First-principles data

Crystal, Space group, System, Theory, Remark, Result, observed
hexagonal Li3Sb, P63/mmc, -, LDA, -, atomic volume 18.5 A^3/atom, volume 19.88 Å³/atom (diffraction)
Cs2Rb2OAt2, I4/mmm, -, PET-MAD-S 1.6+D3(BJ) (machine-learned potential), -, c44 4.27 GPa; Poisson's ratio (Hill) 0.254, -
H2GaBr5, P1, -, MGGAC, doubtful, hole eff. mass (directional harmonic avg.) 1.792 mₑ, -
Ga4NAs2Bi, I-42m, -, PBEsol, -, bulk modulus B 76 GPa, -
VRuRhZn, F-43m, -, PBEsol+DMFT, -, maximum PM-phase persistent d-shell moment 0.073 μB; max. d-shell μ_inst 1.769 μB; quasiparticle mass enhancement 1.208, -
TiMoCu2Ge4, P4mm, -, r2SCAN-L, -, DOS within ~0.2 eV of E_F 0.315 states/eV per atom, -
YGaAl3N5, Imm2, -, PBE0, -, computed smallest direct gap 4.015 eV, -
GeTe2 (germanium ditelluride), Fdd2, +1.5% equibiaxial strain in (001), PET-OMat-S+D3(BJ) (machine-learned potential), without LO-TO splitting, highest-frequency Γ mode without LO–TO splitting 247 cm-1, -